HSE06 gives Cd4OTe3 in P3m1 an energy of formation of -0.51 eV per atom.
HSE06 predicts that CsPdO6Br in P312 (ε_biax = +1.5% in the (11-20) plane) has a calculated smallest direct gap of 3.209 eV, an energy relative to the unstrained cell of 2.054 meV/atom and a mean in-plane stress, positive in tension of 1.561 GPa.
LDA gives V2Cu5Pd in P-4m2 a calculated band gap of 0.00 eV.
PBEsol gives Y2Pd2O5 in P42/m a lowest optical phonon at the zone centre (negative if imaginary) of 113.5 cm⁻¹.
r2SCAN predicts that SnGe2 in C2221 has a volume of 24.2 Å³ per atom.
PBEsol predicts that Sr2Nb2O7 in Cmc21 (-1% uniaxial strain along [100]) has a mean electron mass of 0.95 electron masses.
rVV10 predicts that USbSe in P4/nmm has a net moment of 0.91 μB per atom. Measurements on it find a saturation moment per atom of 0.56 μB (5 K, spontaneous moment from easy-axis magnetisation).
PET-MAD-S 1.6 (machine-learned potential) gives Ag2AsPO6 in C2/m (remark: without LO-TO splitting) a top optical phonon of 1083 cm⁻¹.
r2SCAN gives Ba3La6CoIr2 in P-31m an energy of formation of -0.32 eV per atom.
PBEsol predicts that Co5Si3 in Cmmm has a volume of 10.2 Å³ per atom.
HSE06 gives SnGe3Se2Te2 in R3m (-2.25% uniaxial strain along [1-100], other dimensions held) a calculated band gap of 0.42 eV.
PBEsol predicts that Sr4Hf3O10 in I4/mmm (P = 10 GPa) has a volume of 13.5 Å³ per atom.
PBEsol gives L12 Au3Cu (remark: doubtful) a density of states within about 0.2 eV of the Fermi level of 0.325 states/eV per atom.
PET-MAD-S 1.6 (machine-learned potential) gives PbIn2SnO6 in R-3 (P = 1.5 GPa) a volume of 15.6 Å³ per atom.
LDA gives Pb4Cd4S7Se in P3m1 a calculated smallest direct gap of 0.688 eV.
MACE-MPA-0 (machine-learned potential) gives MgPt2Si2 in Cmcm an elastic Debye temperature of 263.3 K.
r2SCAN gives KGaSe2 in I-42d (same cell size and shape as KInSe2) a hole mass (harmonic mean over directions) of 0.705 m_e.
r2SCAN predicts that GaB4Sb3P2 in R3m has a density of states within about 0.2 eV of the Fermi level of 0.195 states/eV per atom.
HSE12 predicts that Zr27O49 in P3m1 has a calculated smallest direct gap of 0.935 eV.
OFR2 predicts that InSb2Se4 in Cm (Cm ordering) has a density of states within about 0.4 eV of the Fermi level of 0.341 states/eV per atom.
PBEsol predicts that Be2BO3H in R-3c (-3% biaxial strain in the (0001) plane) has a calculated smallest direct gap of 6.241 eV.
PBEsol predicts that Fe2Ru9Cu in P4/mmm has a net moment of 0.07 μB per atom.
r2SCAN predicts that In2SnS in Cm has a volume of 32.1 Å³ per atom.
HSE12s predicts that KHgCl3 in Pm-3m has a longitudinal speed of sound in a polycrystal of 3.504 km/s, a transverse speed of sound in a polycrystal of 1.655 km/s and an elastic Debye temperature of 179.9 K.